FeGa (Pm-3m) by PBEsol → volume 12 Å^3/atom; vs experimental value: FeGa (R-3m): volume = 13.33 Å³/atom (diffraction)
TiNb3Co8 (P-4m2) by MACE-MPA-0 (machine-learned potential) → volume 13 Å^3/atom